Computed values

According to LDA, Zr3GeO8 (space group I-42m) (-0.8% biaxial strain in the (001) plane) has an atomic volume of 10.5 Å³ per atom. Experimentally, unstrained Zr3GeO8 (I-42m) has a volume of 10.91 Å³/atom (diffraction).